Calculated properties

Calculations on Li4Sn3S8 (space group R-3m) with DFT (r2SCAN) yield a V/N of 20.3 A^3/atom.
With DFT (r2SCAN), we obtain for Si₂BAs (space group R3m, No. 160) a V/N of 16.9 A^3/atom.
Calculations on Zn7Ta8VO28 (space group P1) with DFT (r2SCAN) yield a V/N of 12.5 A^3/atom.
With DFT (r2SCAN), we obtain for ErPdGa₂ (space group Cmcm, No. 63) a V/N of 17.9 A^3/atom.
With hybrid DFT (HSE06), we obtain for Ba6WMo3O18 (space group R3) a V/N of 14.9 A^3/atom.
Calculations on Zr6AlO (space group R-3) with DFT (r2SCAN) yield a V/N of 19.8 A^3/atom.
Calculations on Ir31Cu (space group Pm-3m) (no spin) with DFT (r2SCAN) yield a V/N of 14.1 A^3/atom.
With r2SCAN+rVV10, we obtain for Sc₂GeSe (space group I4₁/amd, No. 141) a V/N of 20.5 A^3/atom.
Calculations on ZnAl2Se4 (space group I-4) with hybrid DFT (HSE06) yield a V/N of 24.4 A^3/atom. In the lab, it shows a volume of 23.58 Å³/atom (diffraction).
Calculations on YScSb (space group P4/nmm) with DFT (r2SCAN) yield a V/N of 25.7 A^3/atom.
With r2SCAN+rVV10, we obtain for Ag₈TiS₆ (space group Pna2₁, No. 33) a V/N of 19.6 A^3/atom. Experiment gives it a volume of 19.98 Å³/atom (diffraction).
With r2SCANh, we obtain for Bi₆TeO₁₂ (space group R3̄, No. 148) a V/N of 15.7 A^3/atom.
With DFT (r2SCAN), we obtain for Hf₆NiBi₂ (space group P6̄2m, No. 189) a V/N of 21.3 A^3/atom.
With r2SCAN+rVV10, we obtain for La₂UTe₄ (space group I4̄2d, No. 122) a V/N of 31.5 A^3/atom.
Calculations on MgNi₇Sn₈(BO₃)₁₆ (space group R3̄, No. 148) with r2SCAN+U yield a V/N of 9.5 A^3/atom.
Calculations on Dy₂Ta₃Ge₄ (space group P2₁/c, No. 14) with DFT (r2SCAN) yield a V/N of 18.5 A^3/atom.